H–Si–Si–F dimer with O inserted into the dimer bond / PBE / strain and steric energy 0.02 eV per dimer / ionisation potential 5.61 eV
hexagonal Y-Ni-Cu compound YNi4Cu (P-6m2), (10-10)-oriented surface / PET-MAD / adsorption energy of intact N2 from a machine-learned potential, with geometries optimized by the same potential -1.56 eV
orthorhombic strontium nickel germanide SrNiGe (Pnma), (101)-oriented surface, ISPIN = 1 / r²SCAN / work function φ 2.25 eV
geikielite (MgTiO3) (R-3) / r²SCAN / volume 10.2 Å^3/atom; vs measured: volume = 10.25 Å³/atom (diffraction)
tetragonal Sr-Ag-Bi compound SrAgBi (P4/nmm) / r2SCAN+rVV10 / volume 29.3 Å^3/atom; vs measured: SrAgBi (P63/mmc): volume = 29.10 Å³/atom (diffraction)
cubic U3Si / PBE / net spin moment 0.00 Bohr magnetons per atom
trigonal yttrium copper selenide YCuSe2 (P3m1) / r²SCAN / ΔH_f -1.42 eV/atom
orthorhombic barium platinum nitride Ba3PtN (Pnma) / r2SCAN+rVV10 / ΔH_f -0.67 eV/atom
orthorhombic zirconium tin sulfide ZrSnS3 (Pnma) / PBEsol / volume 23.1 Å^3/atom; vs measured: volume = 23.63 Å³/atom (295 K, diffraction)
tetragonal nickel zirconium telluride NiZrTe (I4/mmm) / r2SCAN+rVV10 / ΔH_f -0.45 eV/atom
monoclinic lanthanum rhodium germanide LaRhGe (P21/c), (100)-oriented surface / r²SCAN / surface energy per unit area 0.93 J m-2
orthorhombic Mg-Pt-Au compound MgPtAu (Cmmm) / r²SCAN / mass per unit volume 14.22 g/cm3 / formation energy with respect to competing phases 36 meV/atom / crystal binding energy relative to isolated atoms 4.22 eV/atom / density of states at the Fermi level 0.25 per eV per atom